Formula & Symmetry & System & Method & Result & expt. \\
\hline
PtPd2NiSi4 & P4mm & - & MACE-MPA-0 (machine-learned potential) & elastic constant C44 69.34 GPa; Poisson's ratio (Hill average) 0.337; longitudinal speed of sound in a polycrystal 5.336 km/s; transverse speed of sound in a polycrystal 2.648 km/s; elastic Debye temperature 370.0 K & - \\
anti-Th3P4-type La4Sb3 & - & -2.4% uniaxial strain along [111] & PET-OMAD-S (machine-learned potential) & volume 31 Å³ per atom & unstrained La4Sb3 (I-43d): volume = 32.08 Å³/atom (diffraction) \\
ordered Si0.5Ge0.5 & Cm, No. 8 & +1.5% uniaxial strain along [100] & PET-OMat-S (machine-learned potential) & energy relative to the unstrained cell 1.977 meV/atom; uniaxial stress, positive in tension 1.920 GPa & - \\
lithium chloride & Fm-3m, No. 225 & at 3 GPa & LDA & mean electron effective mass 0.40 electron masses & - \\
Heusler MnNi2Ge & - & - & PBE & density 8.312 g/cm³; mean distance to the nearest neighbour 2.514 Å; lattice constant a 5.806 Å; mean distance from the Ge site to its 8 nearest neighbours 2.514 Å & a = 5.822 Å (L2_1 Heusler, cubic, 300 K, x-ray diffraction) \\
AlGa5N6 & Cm, No. 8 & - & PBE & longitudinal speed of sound in a polycrystal 7.607 km/s; transverse speed of sound in a polycrystal 4.401 km/s; elastic Debye temperature 643.1 K & - \\
Ge5Si & I-4m2, No. 119 & - & PET-MAD-S 1.6 (machine-learned potential) & volume 22 Å³ per atom & - \\
ordered Ga0.2Al0.8P & Cm, No. 8 & +2% biaxial strain in the (001) plane, other dimensions held & PBE+D3(BJ) & calculated smallest direct gap 1.997 eV & - \\
InF3 & Pm-3m & -2.4% biaxial strain in the (001) plane & r²SCAN & density 4.186 g/cm³; mean distance to the nearest neighbour 2.038 Å; shortest distance from In to its first shell of neighbours 2.023 Å; longest distance from In to its first shell of neighbours 2.083 Å; strain normal to the (001) plane 0.516 % & unstrained InF3 (hexagonal, R-3c): density = 4.39 g/cm³ (298 K) \\
Sn2GePb2 & Imm2, No. 44 & - & LDA & lowest optical phonon at the zone centre (negative if imaginary) 22.84 cm⁻¹ & - \\
ordered ReSe1.5Te0.5 & P3m1, No. 156 & - & PBE+D3(BJ) & formation energy 0.0 eV per atom & - \\
Ge3As4 & P31c & - & MACE-MPA-0 (machine-learned potential) & volume 25 Å³ per atom & - \\
ordered Na0.5Li0.5H & P4/mmm, No. 123 & - & HSEsol & calculated smallest direct gap 4.878 eV & - \\
Hf4Zn3SnO12 & Im-3, No. 204 & +0.8% uniaxial strain along [110] & PET-OMat-S (machine-learned potential) & energy relative to the unstrained cell 0.472 meV/atom; uniaxial stress, positive in tension 1.532 GPa & - \\
RuCr3As4 & P2/m, No. 10 & - & PBE & net magnetic moment 1.0 μB per atom & - \\
cesium oxide & R-3m, No. 166 & +4.5% shear strain between [0001] and [1-100] & revPBE+D3(BJ) & energy relative to the unstrained cell 0.517 meV/atom; shear stress 0.091 GPa & - \\